Calculated properties

| Compound | Symmetry | System | observed | Functional | Calculated band gap [eV] |
|---|---|---|---|---|---|
| SnPb2O4 | P1, No. 1 | biaxially strained by +3% in the (001) plane | - | PBE0 | 3.39 |
| Pd2AuZn3 | P4/mmm, No. 123 | - | - | DFT (LDA) | 0.00 |
| Ca5Au2O8 | I4/mmm | - | - | r2SCAN+rVV10 | 1.66 |
| CaYCuSe3 | Cmcm, No. 63 | - | - | DFT-HSE06 | 1.87 |
| Li2O | Pnma, No. 62 | biaxially strained by -2.4% in the (001) plane | unstrained Li2O (Fm-3m): band gap = 8.0 eV (single crystal) | DFT-HSE06 | 7.83 |
| fluorite-type SrCl2 | - | biaxially strained by -1.2% in the (111) plane | unstrained SrCl2 (Fm-3m): band gap = 7.5 eV (Cl K and L2) | DFT-HSE06 | 6.51 |
| zinc-blende SiGe | - | biaxially strained by +1.5% in the (111) plane | Si0.5Ge0.5 (alloy, amorphous): optical gap = 1.45 eV (film, hydrogenated a-Si,Ge:H, about 50 at.% Ge, glow discharge, Tauc plot) | DFT (LDA) | 0.44 |
| Sr3OSe2 | P-3m1 | on the lattice of Sr3OS2 | - | DFT (LDA) | 1.50 |
| LuScAs2O8 | I-4m2, No. 119 | [001]–[100] shear strain: +3% | - | DFT-r2SCAN | 4.65 |
| solid hydrogen peroxide (HO) | P41212, No. 92 | - | - | DD-RSH-CAM | 11.19 |
| Hf2VAu | P4/mmm, No. 123 | with the lattice vectors of Ti2VAu | - | rSCAN | 0.00 |
| HfTaPt10 | C2/m, No. 12 | biaxially strained by -3% in the (001) plane | - | vdW-DF | 0.00 |